First-principles data

## InTe (C2/m)
PET-OMAD-S+D3(BJ) (machine-learned potential) results
cell volume per atom: 33 A^3/atom
experimental value: InTe (Fm-3m): volume 29.22 Å³/atom (diffraction)

## Fe5Li (P4/mmm)
PBEsol results
remark: doubtful
cell volume per atom: 11 A^3/atom

## cubic SrFeO3
HSE06 results
cell volume per atom: 11 A^3/atom

## Sr2RuCdO6 (#12)
PBEsol results
cell volume per atom: 13 A^3/atom

## stannite-type Cu2CdSnSe4
SOGGA results
cell volume per atom: 24 A^3/atom
experimental value: volume 24.26 Å³/atom (diffraction)

## TaNbW2C2 (#6)
r2SCAN+rVV10 results
cell volume per atom: 13 A^3/atom

## B2PSb (#160), (11-20)-plane biaxial strain: +1.5%
PBEsol results
cell volume per atom: 15 A^3/atom

## Cd4Al2PNO4 (Cm)
PBEsol results
cell volume per atom: 15 A^3/atom